DFT-r2SCAN predicts that alpha-cristobalite-like CO2 has a volume of 7 Å³/atom. In the lab, CO2 (Pa-3) shows a volume of 14.82 Å³/atom (150 K, diffraction).

DFT-PBEsol gives WMoN2 (Pmm2) (+1.5% uniaxial strain along [010]) a volume of 10 Å³/atom.

rigid-ion Morse (force field) gives MgZnO2 (P3m1) (P3m1 order with 33% unlike pairs) a volume of 12 Å³/atom.

r2SCAN+D3(BJ) gives AsI3 (R-3) a volume of 39 Å³/atom. Experiment gives it a volume of 40.19 Å³/atom (diffraction).

DFT-PBEsol gives GePbCSn (P3m1) a volume of 22 Å³/atom.

MACE-MPA-0 (machine-learned potential) predicts that Sr3Fe2O5 (Immm) (+0.5% biaxial strain in the (001) plane) has a volume of 15 Å³/atom.

SevenNet-l3i5 (machine-learned potential) gives MgNi2Si (P63/mmc) a volume of 13 Å³/atom.

PBE+D3(BJ) gives Zr2SSeTe2 (P3m1) (-2% uniaxial strain along [1-100]) a volume of 26 Å³/atom.